| Formula | Symmetry | System | lab value | Method | Theoretical direct band gap [eV] |
|---|---|---|---|---|---|
| cubic Cs$_3$Sb | - | -1% uniaxial strain along [110] | unstrained Cs3Sb (alloy, Fd-3m): band gap = 1.6 eV (300 K) | PBE | 0.986 |
| h-MgO | - | -2.4% biaxial strain in the (11-20) plane | unstrained MgO (rock-salt, Fm-3m): band gap = 7.8 eV (approximate) | HSE06@PBE | 5.026 |
| β-Si3N4 | P63/m | started as P63/m | Si3N4 (c (cubic), Fd-3m): band gap = 4.8 eV | HSE06@PBE | 5.960 |
| W$_3$MoSe$_5$Te$_3$ | No. 156 | -1.5% biaxial strain in the (0001) plane, other dimensions held | - | rev-vdW-DF2 | 0.406 |